Simulation summary

ordered Sn0.5Ge0.5 [C2/m], (100) surface plane, 16.1 Å thick | GGA-PBE | work function: 4.19 eV
molybdenum mononitride [P6_3/mmc], (10-10) surface plane, 12.3 Å thick | GGA-PBEsol | mean distance to the nearest neighbour: 2.114 Å | distance between the film's outermost nuclei: 11.21 Å | shortest distance between two atoms: 2.079 Å
CeAuSb2 [P4/nmm], (100) surface plane, 8.8 Å thick | GGA-PBEsol | mean distance to the nearest neighbour: 2.910 Å | distance between the film's outermost nuclei: 6.927 Å | shortest distance between two atoms: 2.708 Å
NbW3Si3Ge [Pmm2] | GGA-PBE | volume: 15.4 Å³/atom
KInS2 [R-3m], (11-20) surface plane, 5.8 Å thick | HSE06@PBE | calculated band gap: 2.69 eV
ordered Sn0.5Ge0.5Sb2Te4 [C2/m], point defect Te_Sb^{×} (site 2 of 2), 42-atom host supercell | rVV10 | mean outward shift of the defect site's first shell of neighbours: 0.034 Å | largest shift of a host atom: 0.260 Å
MgPbO2 [P4mm], sheet, 1-layer | PBE+D3(BJ) | mean distance to the nearest neighbour: 2.096 Å | height between the outermost atoms: 1.572 Å | lattice constant a: 3.973 Å
HfSSe [P2/m], sheet, 2-layer | GGA-PBEsol | ionization energy: 5.72 eV
cubic aluminum phosphide, (110) surface plane, 9.7 Å thick | GGA-PBE | calculated band gap: 1.05 eV; vs experimental value: bulk AlP (zincblende, F-43m): band gap = 2.42 eV (300 K, indirect)
PdNiSi2 [Pmn2_1], (100) surface plane, 10.2 Å thick | GGA-PBE | work function: 4.65 eV
Zn2SSe [R3m], (11-20) surface, 5.8 Å film | PW91 | ionization energy: 5.85 eV
LiCH3S3 [Pna21] | PBE+D3(BJ) | lattice constant a: 11.95 Å | lattice constant b: 7.886 Å | lattice constant c: 6.010 Å
MgPb, (100) film, ~11 Å thick, indexed on the ordered crystal's axes, outermost Mg replaced by Li | DFT-LDA | density of states within about 0.2 eV of the Fermi level: 0.534 states/eV per atom
Si3Ge3N8 [Pm] | SevenNet-l3i5 (machine-learned potential) | energy of formation: -0.59 eV/atom
CoNiSi4 [R-3m], (11-20) surface plane, 5.7 Å thick | GGA-PBE | mean distance to the nearest neighbour: 2.313 Å | distance between the film's outermost nuclei: 3.875 Å | shortest distance between two atoms: 2.296 Å
AgCu [P3m1], (11-20) surface plane, 5.5 Å thick | r²SCAN | work function: 4.21 eV
hcp Tb [P63/mmc] | r²SCAN | density of states within about 0.2 eV of the Fermi level: 2.373 states/eV per atom | mean Fermi velocity: 1.417 10⁵ m/s | spin polarisation near the Fermi level: -63.08 % | largest spin moment on one atom: 6.077 μB; vs experimental value: ordered moment = 9.5 μB (hcp, for Tb, neutron diffraction)
Sb2Cl3I3 [P31m], sheet, 2 layers | PBE+D3(BJ) | calculated band gap: 1.76 eV
α-copper indium diselenide | HSEsol | calculated band gap: 0.67 eV; vs experimental value: band gap = 1.04 eV (298 K)
antifluorite lithium sulfide [Fm-3m], (111) surface plane, 6.6 Å thick | GGA-PBEsol | ionization energy: 4.76 eV
rutile-type iridium oxide, (100) surface plane, 4.5 Å thick | vdW-DF-cx | density of states within about 0.2 eV of the Fermi level: 0.871 states/eV per atom
Fe4Ni, (001) film, about 7 Å thick, with W for the outermost Fe | GGA-PBE | density of states within about 0.2 eV of the Fermi level: 1.506 states/eV per atom | spin polarisation near the Fermi level: -40.83 % | largest spin moment on one atom: 1.815 μB
Bi2SSeTe [R3m] | PBE+D3(BJ) | volume: 29.0 Å³/atom
pyrite-type ruthenium ditelluride | GGA-PBEsol | density of states within about 0.4 eV of the Fermi level: 0.613 states/eV per atom
MgPbI4 [P-3m1] | PBE+D3(BJ) | lattice constant a: 4.295 Å | lattice constant c: 14.03 Å
MgBi2TiO6 [R-3], (11-20) surface plane, 11.3 Å thick | PBE+rVV10L (remark: doubtful: it includes the strain energy of another functional's geometry) | surface energy: 1.02 J/m2
Si3CGe2 [P3m1], neutral C-on-Ge antisite (site 2 of 2), 24-atom cell, from the pure elements | GGA-PBEsol | defect formation energy: 0.41 eV
AlB3P4 [P-43m] | revPBE+D3 | transverse speed of sound in a polycrystal: 6.182 km/s | elastic Debye temperature: 844.9 K
magnesium tin nitride [R3m], (11-20) surface plane, 3.4 Å thick | r2SCAN+D3(BJ) | electron affinity: 4.11 eV
MgTe [F-43m] | GGA-PBE | calculated band gap: 2.35 eV; vs experimental value: band gap = 3.6 eV
γ-TaNO, (001) surface plane, 6.4 Å thick | rev-vdW-DF2 | calculated band gap: 1.96 eV; vs experimental value: bulk TaNO (C2/m): band gap = 2.03 eV (powder, optical)
ordered MgIn1.5Ga0.5O4 [R-3m] | GGA-PBE | density: 5.543 g/cm³ | mean distance to the nearest neighbour: 2.065 Å | lattice constant a: 6.327 Å | lattice constant c: 15.32 Å | mean distance from Ga to its 6 nearest neighbours: 2.079 Å | mean distance from In to its 6 nearest neighbours: 2.196 Å